Task: estimate the HSE06 result for C1 N4 Si2 [Aea2].
Answer: computed minimum direct energy gap 5.86 eV, calculated density 2.23 g/cm^3 and formation energy with respect to competing phases 99 meV atom⁻¹

Task: estimate the HSE06 result for the mercury indium telluride HgIn2Te [R-3m].
Answer: computed band-gap energy 0.0 eV

Q: What does r2SCAN+rVV10 give for GeTa3Te6 [Pnma]?
A: The computed band-gap energy is 0.0 eV.

Q: What does r2SCAN give for the (001) surface of PbZr2O2 [I4/mmm]?
A: The surface energy per unit area is 1.2 J/m2.

Q: What does r2SCAN give for Ca2ZnSi3 [Fmmm]?
A: The bulk modulus B is 68 GPa.

Q: What does r2SCAN give for Mg3Nb2O8 [C2/c]?
A: The computed band-gap energy is 4.3 eV.

Q: What does r2SCAN+rVV10 give for Ga8Te12S3 [C2/c]?
A: The formation energy from the elements is -0.5 eV/atom.

Task: estimate the r2SCAN result for the Ca-Cu compound Ca2Cu3 [Cmce].
Answer: mean atomic volume 20 Å3/atom

Task: estimate the r2SCAN result for the potassium palladium antimonide K2Pd2Sb [R-3m].
Answer: mean atomic volume 38 Å3/atom

Q: What does r2SCAN+rVV10 give for β1-Mg3In?
A: The bulk modulus B is 46 GPa.

Task: estimate the PBEsol result for the lead oxide Pb2O3 [P21/c] (compare: mixture).
Answer: band gap calculated with the PBEsol functional 1.11 eV

Task: estimate the r2SCAN, against HSE06's band edges result for a Cd_i center in N1 O1 Ta1 [C2/m].
Answer: ionization energy of the deepest defect level, measured from the nearer band edge 0.51 eV

Task: estimate the HSE06 result for a Vac_S[0] center in wurtzite-stannite Cu2ZnGeS4.
Answer: vacancy-induced change in total magnetic moment 0.00 μB

Task: estimate the G0W0@HSE06 result for the titanium aluminum carbide TiAl8C7 [R-3m] (start: HSE06).
Answer: min. E_g^dir (G0W0, HSE06 start) 1.06 eV and E_g^dir − E_g (HSE06+G0W0) 0.58 eV

Q: What does r2SCAN give for As1 P1 Sn1 Zn1 [I212121]?
A: The calculated density is 5.04 g/cm^3, the formation energy with respect to competing phases is 5 meV atom⁻¹ and the E_coh per atom is 3.00 eV/atom.

Q: What does r2SCAN+rVV10 give for F1 Ge6 Sb3 Te12 [Cm] (without spin polarization)?
A: The calculated density is 5.97 g/cm^3, the E_coh per atom is 3.02 eV/atom and the density of states at the Fermi level is 0.394 per eV per atom.

Task: estimate the HSE06 result for Cd4ZnS5 [R3m].
Answer: formation energy from the elements -0.8 eV/atom

Q: What does r2SCAN give for the Sc-Ga compound Sc2Ga [P63/mmc] (without spin polarization)?
A: The calculated density is 4.35 g/cm^3, the E_coh per atom is 4.16 eV/atom and the density of states at the Fermi level is 1.337 per eV per atom.

Q: What does r2SCAN give for the thallium lanthanum oxide Tl3LaO6 [Ia-3]?
A: The mean atomic volume is 16 Å3/atom.

Q: What does r2SCAN+rVV10 give for Sc7Hg2Te2 [Imm2]?
A: The calculated density is 6.22 g/cm^3, the formation energy with respect to competing phases is 41 meV atom⁻¹, the E_coh per atom is 3.99 eV/atom and the density of states at the Fermi level is 0.75 per eV per atom.

Q: What does r2SCAN give for the manganese gallium nitride Mn3GaN [Pm-3m]?
A: The mean atomic volume is 13 Å3/atom.
Measurements on it find a volume of 11.85 Å³/atom (diffraction).

Task: estimate the r2SCAN result for Ti2AlC MAX phase [P63/mmc].
Answer: lowest energy change on exchanging the positions of two dissimilar atoms 3.07 eV

Q: What does HSE06 give for Cu2InGaSeS3 [P1]?
A: The computed band-gap energy is 1.5 eV.

Q: What does HSE06 give for O5 P1 Sb1 [C2/c]?
A: The computed minimum direct energy gap is 4.86 eV, the computed SOC-corrected band gap is 4.87 eV, the calculated density is 4.41 g/cm^3 and the formation energy with respect to competing phases is -101 meV atom⁻¹.

Q: What does r2SCAN+rVV10, without spin-orbit coupling, averaged at 300 K, over all directions give for the holmium vanadium oxide Ho5V2O12 [C2/m]?
A: The mean hole effective mass m_h* is 2.40 mₑ.

Q: What does a fit to the RPA's screening (on r2SCAN's bands) give for the lithium barium nitride LiBaN [Pnma]?
A: The screening parameter μ is 1.21 Å⁻¹.

Task: estimate the r2SCAN result for a dilute Sn solute in zirconium titanium carbide ZrTi5C3 [C2/m].
Answer: Sn solution enthalpy 2.46 eV, solution enthalpy ΔH_sol of Sn at the solid solubility limit 4.17 eV and relaxation volume of the Sn solute 4.0 Å3

Task: estimate the HSE06 result for Ba2 F2 O2 [C2/m].
Answer: magnetization M 0.0 μB/atom

Q: What does RPA, on RPBE's structures give for the C1 Ge1 Ta1 V1(0001) surface [P-3m1] (sites: 1)?
A: The hydrogen adsorption energy in the random phase approximation is -0.98 eV, the nitrogen adsorption energy in the random phase approximation is -2.07 eV and the adsorption energy difference (H minus N) in the random phase approximation is 1.09 eV.

Task: estimate the G0W0 with spin-orbit coupling result for B1 F8 Sb1 [Cmcm].
Answer: computed band-gap energy 10.1 eV

Task: estimate the r2SCAN result for CrBe8Ge3Si4P16 [I-4].
Answer: formation energy from the elements -0.4 eV/atom

Q: What does r2SCAN give for Ta5Si3N [P63/mcm]?
A: The elongation of the equilibrium crystal shape is 1, the flatness of the Wulff construction is 1.15, the largest {hkl} Wulff area fraction is 41 %, the average surface energy of the equilibrium crystal shape is 2.289 J/m2, the ΔE_f (5 nm particle) is -0.497 eV/atom and the equilibrium crystal shape (ECS) sphericity Ψ is 0.97.